At the PET-OMat-S (machine-learned potential) level, Cr2F5 (C2/c) (-2.25% uniaxial strain along [010], other dimensions held) shows an energy difference ΔE with respect to the unstrained lattice of 2.950 meV per atom and a uniaxial stress (tension positive) of -3.044 GPa.

According to r²SCAN+D3(BJ), AlB2N3 (R32) has an E_f of -0.9 eV per atom.

At the DFT (r2SCAN) level, Ti2PtPdSi4 (Pm) (-2% uniaxial strain along [010]) shows a volume of 15 Å^3/atom.

According to DFT (r2SCAN), In4Al4P4Sb3As (R3m) (-0.5% biaxial strain in the (0001) plane) has a calculated E_g^dir of 0.704 eV.

At the DFT (PBE) level, ScFeGe (P-62m) (no spin) shows a near-Fermi-level density of states (DOS, window half-width ≈ 0.4 eV) of 0.837 states/eV per atom.

At the mBJ level, HgTiO3 (R-3c) (+2% uniaxial strain along [1-100]) (remark: doubtful) shows an orientationally averaged effective hole mass (harmonic average) of 4.629 m_e.

According to DFT (PBE), B1 CdTe (+1% biaxial strain in the (001) plane) has a volume of 29 Å^3/atom. Experimentally, unstrained CdTe (F-43m) has a volume of 34.01 Å³/atom (diffraction).

At the DFT (PBE) level, PbTe (P63/mmc) (-4.5% biaxial strain in the (0001) plane, other dimensions held) shows an energy difference ΔE with respect to the unstrained lattice of 38.43 meV per atom and a ⟨σ_∥⟩ (tension positive) of -4.143 GPa.